Simulation summary

When Cs2HOCl (P21/m) is calculated with r2SCAN+rVV10, the mean electron mass is 0.40 m_e.
When LiCa3SbO6 (R-3c) is calculated with HSE06, the theoretical widest gap near the Fermi level is 5.475 eV and the theoretical gap between filled and empty levels is 5.475 eV.
When TiNbO₄ (I4₁md) is calculated with PBEsol, the energy of formation is -2.86 eV/atom.
When substitutional phosphorus on the oxygen site (3-fold site) in Zr₃GeO₈ (Fmm2) (on 1 of 16 sublattice sites) is calculated with HSE06, the theoretical widest gap near the Fermi level is 1.640 eV, the theoretical gap between filled and empty levels is 1.640 eV, the net spin moment of the cell is 1 μB and the largest spin moment on one atom is 0.334 μB.
When Cu substituting for Ni in Sr2NiWO6 (I4/m) (1 in 4) is calculated with r2SCAN (remark: doubtful), the mean distance from the doped site to its 6 nearest neighbours is 2.058 Å and the change in volume per atom is 0.369 %.
When the (010) surface of Cd2SSe (Pmmn) (11.0 Å film) is calculated with PBEsol, the surface energy is 0.33 J/m2.
We ran vdW-DF-C09 on PtSeTe (P3̄m1) and found that its theoretical band gap is 0.00 eV.
When the CaLa₂Te₃ (101̄0) surface (P3̄m1) (11.7 Å thin film) is calculated with r2SCAN+SOC, the work function is 3.19 eV.
We ran MVS on In₄HfSn₂O₁₂ (P1) (remark: doubtful) and found that its hole mass (harmonic mean over directions) is 3.455 m_e.
We ran HSE06 on the neutral palladium vacancy in Mg₂PdZn₅ (I4/mmm) (simulation box of 32 atoms) and found that its density of states within about 0.4 eV of the Fermi level is 0.270 states/eV per atom.
We ran HSE06 on the BaSe₂S (100) surface (P4̄2₁m) (10.6 Å thin film) and found that its surface energy is 0.32 J/m2.
We ran TASK on substitutional germanium on the silicon site in CoAl₆Si₂ (P6̄2m) (16.7% Ge-doped) and found that its density of states within about 0.4 eV of the Fermi level is 0.203 states/eV per atom.
We ran HSE06 on the (110) surface of TiMnPtAl (F-43m) (4.2 Å film) (remark: doubtful) and found that its theoretical band gap is 0.00 eV.
When the Mg₂CuAs₂O₈ (001) surface (P1̄) (6.2 Å thin film) is calculated with r2SCAN, the ionization energy is 7.74 eV.
We ran r2SCAN on substitutional silver on the cadmium site in orthorhombic copper cadmium germanium sulfide (on 1 of 4 sublattice sites) and found that its theoretical widest gap near the Fermi level is 0.952 eV and its theoretical gap between filled and empty levels is 0.000 eV. In experiments on undoped Cu2CdGeS4 (orthorhombic wurtzite-like, Pmn21), the band gap is 2.05 eV (quoted from earlier experiment).
We ran r2SCAN+D3(BJ) on substitutional gold on the zinc site (site 2 of 2) in Zn₅In₂S₈ (I4̄m2) (on 1 of 10 sublattice sites) and found that its theoretical widest gap near the Fermi level is 1.662 eV and its theoretical gap between filled and empty levels is 0.000 eV. When undoped Zn5In2S8 (hexagonal) is measured, the band gap is 2.84 eV.
We ran HSEsol on the (11-20) surface of MgSc2MnO6 (R-3) (7.9 Å film) and found that its theoretical band gap is 2.82 eV.
We ran r2SCAN on PtAu (P6₃/mmc) and found that its lattice constant a is 2.810 Å and its lattice constant c is 9.559 Å.
We ran LDA on substitutional arsenic on the aluminum site in V₃Al (Pm3̄n) (25% As-doped) and found that its density of states within about 0.4 eV of the Fermi level is 1.367 states/eV per atom, its net spin moment of the cell is 0.000 μB and its largest spin moment on one atom is 0.000 μB.
When the BaSrAgBi (110) surface (F4̄3m) (5.7 Å thin film) is calculated with HSE06, the ionization energy is 2.86 eV.
When substitutional calcium on the titanium site in C54 titanium disilicide (Fddd) (on 1 of 12 sublattice sites) is calculated with r2SCAN, the substitution energy is 3.66 eV.
We ran SOGGA11 on neutral interstitial fluorine in TaW₂SnS₈ (Imm2) (24-atom simulation cell, with respect to the elemental phases) (remark: doubtful: it includes the strain energy of another functional's geometry) and found that its defect formation energy is -0.09 eV.
When Sb substituting for Zn in Sr2ZnSi2O7 (P-421m) (1 in 4) is calculated with r2SCAN+D3(BJ)-ATM, the substitution energy is 4.54 eV.
When neutral antisite cadmium on the zinc sublattice (site 5 of 5) in MgCd₂Zn₅O₈ (Pm) (simulation box of 32 atoms) is calculated with r2SCAN, the mean outward shift of the defect site's first shell of neighbours is 0.173 Å and the largest shift of a host atom is 0.300 Å.